Simulation summary

Co in Fm-3m by r2SCAN meta-GGA → density of states within about 0.2 eV of the Fermi level 0.667 states/eV per atom, mean Fermi velocity 5.384 10⁵ m/s, spin polarisation near the Fermi level -61.09 %, shear modulus (Hill average) 103.4 GPa, Young's modulus (Hill average) 266.7 GPa, elastic constant C11 281.8 GPa [expt.: Young's modulus 199.7 GPa (β (fcc), 298 K), C11 225 GPa (298 K); Co (hcp, P63/mmc): shear modulus 76.4 GPa]
Ni₂Pt₃CoFe₂ in Pmm2, (001)-plane biaxial strain: +0.5% by DFT (PBEsol) (remark: doubtful) → density of states within about 0.2 eV of the Fermi level 0.761 states/eV per atom, spin polarisation near the Fermi level -52.35 %, energy relative to the unstrained cell 0.709 meV/atom
Sr2AsH in P4/mmm, -3% biaxial strain in the (001) plane by DFT (PBEsol) (remark: doubtful) → density of states within about 0.2 eV of the Fermi level 0.034 states/eV per atom
purple plague (Al₂Au) in Fm-3m, uniaxial strain ε = -1.5% along [001] by PBEsol+SOC → density of states within about 0.2 eV of the Fermi level 0.292 states/eV per atom, mean Fermi velocity 10.27 10⁵ m/s
ordered Ta₀.₂₅Nb₀.₇₅N in Pm, uniaxial strain ε = -1% along [010] by DFT-LDA → density of states within about 0.2 eV of the Fermi level 0.296 states/eV per atom
MgZr in Pm-3m by DFT (PBEsol) → density of states within about 0.2 eV of the Fermi level 0.608 states/eV per atom, mean Fermi velocity 3.119 10⁵ m/s, shear modulus (Hill average) 29.97 GPa, Young's modulus (Hill average) 79.41 GPa, Poisson's ratio (Hill average) 0.325
WTiN in P3m1, using the TiWC cell parameters by r2SCAN meta-GGA → density of states within about 0.2 eV of the Fermi level 0.457 states/eV per atom, mean Fermi velocity 5.176 10⁵ m/s
ordered W₀.₅Mo₀.₅N in Pmm2, (100)-plane biaxial strain: -3% by r2SCAN meta-GGA (remark: doubtful: the k-mesh, or the interpolation on it, may be too coarse) → density of states within about 0.2 eV of the Fermi level 0.495 states/eV per atom
half-Heusler InLiGe in F-43m by r2SCAN meta-GGA (remark: doubtful) → density of states within about 0.2 eV of the Fermi level 0.008 states/eV per atom
SnNi₂MnS₆ in Cm, (001)-plane biaxial strain: +3% by rev-vdW-DF2 → density of states within about 0.2 eV of the Fermi level 0.537 states/eV per atom, energy relative to the unstrained cell 15.32 meV/atom, mean in-plane stress, positive in tension 4.712 GPa
Fe2Pt3Ni3 in Cmmm, -1.5% uniaxial strain along [010] by DFT (PBE) → density of states within about 0.2 eV of the Fermi level 0.834 states/eV per atom, spin polarisation near the Fermi level -55.51 %, largest spin moment on one atom 3.105 μB, energy relative to the unstrained cell 1.747 meV/atom, uniaxial stress, positive in tension -2.745 GPa
Ta₂Hf in Fd-3m by DFT (PBEsol) → density of states within about 0.2 eV of the Fermi level 2.100 states/eV per atom
Ga₄InPSb₄ in R3m by revTPSS → density of states within about 0.2 eV of the Fermi level 0.063 states/eV per atom
CaF2-type NiSi₂ by DFT-LDA → density of states within about 0.2 eV of the Fermi level 0.290 states/eV per atom, mean Fermi velocity 6.612 10⁵ m/s
ordered InP₀.₂₅Sb₀.₇₅ in P3m1, (0001)-plane biaxial strain: +1.6% by r2SCAN meta-GGA → density of states within about 0.2 eV of the Fermi level 0.039 states/eV per atom
LiZrTa in P63/mmc by LDA+U → density of states within about 0.2 eV of the Fermi level 1.436 states/eV per atom